HfTiS2Se2 in Pm was studied in r2SCAN+rVV10 (remark: doubtful: the gap is so narrow that the bands may be crossed or inverted), where its calculated smallest direct gap equals 0.233 eV. A sheet of ordered WS1.5Se0.5 in Cm (2 ML) was studied in PBE+D3(BJ), where its calculated smallest direct gap equals 1.404 eV. When bulk InGaZnO4 (R-3m) is measured, the band gap is 3.27 eV (powder, optical gap). A (11-20) slab of indium gallium zinc oxide (InGaZnO4) in R3m (4.9 Å thick) was studied in r2SCAN (remark: doubtful: the cells may differ in a second way, such as a distortion that only some of them made, so their differences needn't come from the stated change), where its calculated smallest direct gap equals 1.611 eV. Experiment gives Si (phase not stated) a smallest direct gap of 3.4 eV (4.2 K, at Γ point). Within HSE06@PBE, elemental silicon (Si) in C2/m is found to have a calculated smallest direct gap of 1.067 eV. ilmenite-type magnesium metastannate(11-20) (7.9 Å thick) was studied in HSE06, where its calculated smallest direct gap equals 2.884 eV. In the lab, bulk SnS2 (CdI2 type, P-3m1) shows a smallest direct gap of 2.88 eV (single crystal, forbidden direct transitions, optical absorption). A sheet of 2H-stannic sulfide (1-layer slab) was studied in r2SCAN+D3(BJ), where its calculated smallest direct gap equals 2.160 eV. The (010) surface of MgSnO2 in P21/m (3.5 Å film) was studied in r2SCAN, where its calculated smallest direct gap equals 2.156 eV. Experiment gives bulk SnTe (rock salt, Fm-3m) a band gap of 0.18 eV. Within PBE, rocksalt stannous telluride(0 0 1) (6.3 Å thick) is found to have a calculated smallest direct gap of 0.522 eV. Within PBE0@PBE, ordered Cd0.5Zn0.5S(11-20) in P3m1 (3.9 Å thick) is found to have a calculated smallest direct gap of 4.487 eV. A sheet of ordered In0.75Ga0.25Se in Cm (2 ML) was studied in HSE06@PBE, where its calculated smallest direct gap equals 1.694 eV. Zn2AsBr(11-20) in R3m (8.1 Å thick) was studied in HSE06, where its calculated smallest direct gap equals 2.111 eV. Within PBEsol, ordered Sn0.5Si0.5O2(1 0 0) in P-421m (6.7 Å thick) is found to have a calculated smallest direct gap of 1.918 eV.